First-principles data

Formula & Space group & Case & Theory & Result & lab value \\
\hline
Cd$_2$HgMg$_2$Te$_5$ & Imm2 & - & DFT (PBEsol) & theoretical minimum vertical band gap 0.969 eV & - \\
Ca2Ni3O8 & C2/m & (110) surface, 15.0 Å film & HSE06 hybrid DFT & theoretical minimum vertical band gap 2.073 eV & - \\
Ge$_2$Si(0 0 1) surface & P2/m & H-passivated thin film, t = 9.7 Å & DFT-LDA & theoretical minimum vertical band gap 0.850 eV & - \\
I$_4$In$_2$Sr & C2/m & - & r²SCAN+D4 & theoretical minimum vertical band gap 2.739 eV & - \\
silver aluminum diselenide (AgAlSe$_2$) & P3m1 & - & r2SCAN meta-GGA & theoretical minimum vertical band gap 1.586 eV & AgAlSe2 (I-42d): band gap 2.5 eV \\
As$_2$CaSrZn(0 1 0) surface & Cmc2$_1$ & slab thickness = 8.2 Å & vdW-DF3-opt2 & theoretical minimum vertical band gap 0.337 eV & - \\
Al$_2$As$_5$BIn$_2$(11-20) surface & R3m & slab thickness = 8.0 Å & HSE06 hybrid DFT & theoretical minimum vertical band gap 1.791 eV & - \\
MgNaO$_2$Rb & C2/c & - & HSE06 hybrid DFT & theoretical minimum vertical band gap 4.223 eV & - \\
AlN$_2$Y(0 1 0) surface & Pna2$_1$ & slab thickness = 14.0 Å & DFT (PBEsol) & theoretical minimum vertical band gap 2.172 eV & - \\
Ta2WMoO11 & R3m & sheet, 1 layer & HISS & theoretical minimum vertical band gap 5.045 eV & - \\
Rb4KH5 & R-3m & - & HSE06 hybrid DFT & theoretical minimum vertical band gap 3.980 eV & - \\
HgS$_3$Zn$_2$ & R3m & - & HSEsol & theoretical minimum vertical band gap 1.633 eV & - \\
Br$_4$I$_2$Rb$_2$Ti(0 1 0) surface & C2/m & slab thickness = 11.2 Å & HSE06 hybrid DFT & theoretical minimum vertical band gap 2.415 eV & - \\
AuHgS & C2/m & - & SCAN+rVV10 & theoretical minimum vertical band gap 0.885 eV & - \\
Fr$_2$H$_6$Pd(1 1 0) surface & Fm-3m & slab thickness = 12.8 Å & HSE06 hybrid DFT & theoretical minimum vertical band gap 4.393 eV & - \\
GaNaSi(11-20) surface & P6$_3$/mmc & slab thickness = 4.1 Å & r²SCAN+D3(BJ) & theoretical minimum vertical band gap 0.781 eV & - \\
indium sulphide (In$_2$S$_3$) & R-3c & (10-10) surface plane, slab thickness = 3.8 Å & sX-LDA & theoretical minimum vertical band gap 2.486 eV & bulk In2S3 (β, tetragonal, spinel type, I41/amd): smallest direct gap 2.03 eV \\
SrPdTe & P-6m2 & (11-20) surface, 4.6 Å film & HSE06 hybrid DFT & theoretical minimum vertical band gap 1.927 eV & - \\
strontium zincate (SrZnO$_2$) & Pnma & (0 1 0) surface plane, slab thickness = 6.6 Å & HLE16 & theoretical minimum vertical band gap 3.411 eV & SrZnO2 (Pnma): band gap 3.95 eV (nanostructure, optical absorption edge) \\
sodium monophosphide (NaP) & P2$_1$2$_1$2$_1$ & - & TASK & theoretical minimum vertical band gap 1.920 eV & - \\
elemental silicon (Si) & P2$_1$/m & (0 1 0) surface plane, H-passivated thin film, t = 11.5 Å & HISS & theoretical minimum vertical band gap 2.346 eV & bulk Si (Fd-3m): smallest direct gap 3.4 eV (298 K, at Γ) \\
Be$_2$MgP$_2$(11-20) surface & P-3m1 & slab thickness = 12.7 Å & HSEsol & theoretical minimum vertical band gap 1.639 eV & - \\
yttrium selenide fluoride (YSeF) & P6$_3$/mmc & (10-10) surface plane, slab thickness = 3.5 Å & HSE06 hybrid DFT & theoretical minimum vertical band gap 3.033 eV & - \\
Cd$_2$S$_2$TeZn(11-20) surface & P3m1 & slab thickness = 10.4 Å & HSE06 hybrid DFT & theoretical minimum vertical band gap 1.874 eV & - \\
TlCdAsBr6 & P312 & (11-20) surface, 10.4 Å film & DFT-LDA & theoretical minimum vertical band gap 2.984 eV & - \\
TlCO2H & - & (001) film, about 9 Å thick, with S for the outermost O & HSE06 hybrid DFT & theoretical minimum vertical band gap 3.266 eV & - \\
AsCa$_2$CdSb(1 0 0) surface & Cmc2$_1$ & slab thickness = 6.6 Å & r2SCAN meta-GGA & theoretical minimum vertical band gap 0.570 eV & - \\
Hf3N4 & R-3m & - & HSE12 & theoretical minimum vertical band gap 2.934 eV & Hf3N4 (I-43d): band gap 1.8 eV (at an unstated temperature, by x-ray absorption and emission) \\
GeO$_6$Si$_2$ & C2/c & - & HSE06 hybrid DFT & theoretical minimum vertical band gap 6.755 eV & - \\
Cs$_2$GeI$_4$ & I4/mmm & - & HSEsol & theoretical minimum vertical band gap 1.443 eV; orientationally averaged effective hole mass (harmonic average) 0.154 m_e & - \\
RbCaCO3F & P-6m2 & - & r²SCAN+D3(BJ)-ATM & theoretical minimum vertical band gap 5.000 eV & - \\
MgBeZn2O4 & I-42m & (100) surface, 6.6 Å film & BEEF-vdW & theoretical minimum vertical band gap 0.669 eV & - \\